First-principles data

According to DFT (PBEsol), the (010) surface of monoclinic wolframite-type CuWO4 in P2/c (16.6 Å film) (remark: not the ground state) has a computed band gap of 0.00 eV. When bulk CuWO4 (P-1) is measured, the band gap is 2.3 eV. At the HSE06+D3(BJ) level, a two-dimensional (2D) nanosheet of NpO2F2 in R-3m, no. 166 (3L) shows a computed band gap of 3.57 eV. According to HSE06 hybrid DFT, an ordered Mg0.5Zn2.5Hf2(110) slab in P4/mmm, no. 123 (4.6 Å thick film) has a computed band gap of 0.00 eV. At the r2SCAN meta-GGA level, MgAg2TiSe4 in I-4, no. 82 shows a computed band gap of 1.35 eV. At the HSE06 hybrid DFT level, a Sc4NiCu2Ga(11-20) slab in R-3m, no. 166 (4.5 Å thick film) shows a computed band gap of 0.00 eV. According to HSE06 hybrid DFT, a SrCa5S6(010) slab in C2/m, no. 12 (6.0 Å thick film) has a computed band gap of 2.26 eV. According to HSEsol, a Cs3H2F(100) slab in I4/mmm, no. 139 (8.7 Å thick film) has a computed band gap of 2.76 eV. At the HSE06 hybrid DFT level, W2TiMoS8 in Pmm2, no. 25 shows a computed band gap of 0.00 eV. At the HSEsol+SOC level, HgS in P42/mnm shows a computed band gap of 0.40 eV. Measurements on HgS (P3221) find a band gap of 2.0 eV. According to optPBE-vdW, the (100) surface of HfRh2Al5 in I4/mmm (4.1 Å film) has a computed band gap of 0.00 eV. At the HSE06 hybrid DFT level, Mn2Al3Ga3 in C222 shows a computed band gap of 0.00 eV. According to r2SCAN meta-GGA, a CaAg2TeSe4(110) slab in Imma, no. 74 (5.7 Å thick film) has a computed band gap of 1.00 eV. According to HSEsol, a two-dimensional (2D) nanosheet of PtS2 in R-3m, no. 166 (2L) has a computed band gap of 2.09 eV. Experimentally, PtS2 (1T layered, P-3m1) has a band gap of 1.03 eV (few layers, film, 3.8 nm, 77 K, STS). According to HSE06 hybrid DFT, Zn3V2O8 in R-3m, no. 166 has a computed band gap of 4.53 eV. In the lab, Zn3V2O8 (Cmce) shows a band gap of 2.96 eV (powder, UV-vis absorption edge with integrating sphere). According to DFT (PBEsol), a CeRuAsO(100) slab in P4/nmm, no. 129 (12.2 Å thick film) has a computed band gap of 0.00 eV. According to SCAN, a two-dimensional (2D) nanosheet of TaS2H in R3m, no. 160 (4L) has a computed band gap of 2.34 eV. At the HSE06 hybrid DFT level, the (010) surface of PbSnSTe in Cm (4.3 Å film) shows a computed band gap of 1.86 eV. According to BEEF-vdW, a NiCu3(001) slab in Pmmn, no. 59 (17.2 Å thick film) has a computed band gap of 0.00 eV. Experiment gives bulk Cu0.75Ni0.25 (alloy, Fm-3m) a band gap of 0 eV (metallic, no gap). At the DFT (PBEsol) level, a RhPd4Zn5(101) slab in P4/mmm, no. 123 (11.9 Å thick film) shows a computed band gap of 0.00 eV. At the r2SCAN meta-GGA level, a LaFeSi2(001) slab in Cmcm, no. 63 (6.0 Å thick film) shows a computed band gap of 0.00 eV. At the HSE06 hybrid DFT level, ScRhCu2 in I4/mmm, no. 139 shows a computed band gap of 0.00 eV. According to HSE06@PBE, a wurtzite AlAs(11-20) slab in P63mc, no. 186 (10.0 Å thick film) has a computed band gap of 2.29 eV. In experiments on bulk AlAs (zincblende, F-43m), the band gap is 2.15 eV (298 K). At the HSE06 hybrid DFT level, MgCu2SiTe4 in Pmn21, no. 31 shows a computed band gap of 1.64 eV. At the HSEsol level, a (0001)-cut slab of HfSi2 (approximately 11 Å thick, with Nb on the outermost Hf sites) shows a computed band gap of 0.00 eV. According to HSE06 hybrid DFT, a two-dimensional (2D) nanosheet of HfZrTi2Se8 has a computed band gap of 0.62 eV. At the r2SCAN+SOC level, a CaScTiPt2(100) slab in I-4m2, no. 119 (10.9 Å thick film) shows a computed band gap of 0.00 eV. According to HISS, an ordered Sc0.5Ga0.5N(010) slab in Cm, no. 8 (6.7 Å thick film) has a computed band gap of 3.25 eV. At the HSE06 hybrid DFT level, a (110) film of Ti2TaMo3 (about 9 Å thick) shows a computed band gap of 0.00 eV. According to HSE06 hybrid DFT, an InAl3PAs3(11-20) slab in P3m1, no. 156 (8.1 Å thick film) has a computed band gap of 2.29 eV. According to DFT-LDA, a (100) film of LaIr2Al2 (about 8 Å thick (on the ordered crystal's own axes), with Cd for the outermost Al) has a computed band gap of 0.00 eV. At the HSEsol level, a Rh4Ni(110) slab in I4/m, no. 87 (12.5 Å thick film) shows a computed band gap of 0.00 eV. According to HSE03, a Ca2Ni2Zn(100) slab in Immm, no. 71 (6.1 Å thick film) has a computed band gap of 0.00 eV.